First-principles data

Q: What does r2SCAN give for cubic lead titanium oxide?
A: The νH is 0.273, the speed of sound (longitudinal, polycrystalline) is 6.325 km/s, the transverse elastic wave velocity in the polycrystal is 3.534 km/s and the Debye temperature from elastic constants is 509.0 K.
In the lab, PbTiO3 (phase not stated) shows a Poisson's ratio of 0.2 (approximate, ceramic with PbTiO3 main phase). In the lab, PbTiO3 (P4mm) shows a Debye temperature of 337 K (polycrystal, calorimetric, specific heat).

Task: estimate the PW91 result for KF [Fm-3m].
Answer: νH 0.249, speed of sound (longitudinal, polycrystalline) 4.685 km/s, transverse elastic wave velocity in the polycrystal 2.708 km/s and Debye temperature from elastic constants 331.3 K
When it is measured, the Poisson's ratio is 0.275 (NaCl structure, polycrystal, 298 K, Voigt-Reuss-Hill average of single-crystal constants, from single-crystal elastic constants), the longitudinal speed of sound is 4.641 km/s (298 K), the transverse speed of sound is 2.587 km/s (298 K) and the Debye temperature is 336 K (calorimetric, low-temperature limit).

Task: estimate the PBEsol result for BiCa6N2Sn [Fm-3m, no. 225].
Answer: νH 0.198, speed of sound (longitudinal, polycrystalline) 5.201 km/s, transverse elastic wave velocity in the polycrystal 3.192 km/s and Debye temperature from elastic constants 370.6 K

Task: estimate the WC result for rock salt indium(III) nitride [Fm-3m, no. 225].
Answer: νH 0.245, speed of sound (longitudinal, polycrystalline) 6.055 km/s, transverse elastic wave velocity in the polycrystal 3.520 km/s and Debye temperature from elastic constants 496.2 K
In the lab, InN (P63mc) shows a Debye temperature of 660 K (calorimetric, fit over narrow temperature range, heat capacity Debye fit).

Task: estimate the PBE result for Ag [Fm-3m].
Answer: νH 0.361, speed of sound (longitudinal, polycrystalline) 3.577 km/s, transverse elastic wave velocity in the polycrystal 1.666 km/s and Debye temperature from elastic constants 214.0 K
Experimentally, it has a Poisson's ratio of 0.38 (bulk), a longitudinal speed of sound of 3640 m/s, a transverse speed of sound of 1.61 km/s (isotropic) and a Debye temperature of 215 K (representative value).

Task: estimate the PBEsol result for anhydrous zinc sulfate (ZnSO4) [F-43m, no. 216].
Answer: νH 0.444, speed of sound (longitudinal, polycrystalline) 6.277 km/s, transverse elastic wave velocity in the polycrystal 1.992 km/s and Debye temperature from elastic constants 250.1 K

Task: estimate the PBEsol result for In3Lu [Pm-3m, no. 221].
Answer: νH 0.306, speed of sound (longitudinal, polycrystalline) 3.329 km/s, transverse elastic wave velocity in the polycrystal 1.760 km/s and Debye temperature from elastic constants 205.4 K
When In3Lu (Pm-3m) is measured, the Debye temperature is 151 K (single crystal, Grüneisen-Bloch fit to resistivity).

Task: estimate the PBEsol result for silver fluorosilicate (Ag2SiF6) [Fm-3m, no. 225].
Answer: νH 0.410, speed of sound (longitudinal, polycrystalline) 3.241 km/s, transverse elastic wave velocity in the polycrystal 1.268 km/s and Debye temperature from elastic constants 185.2 K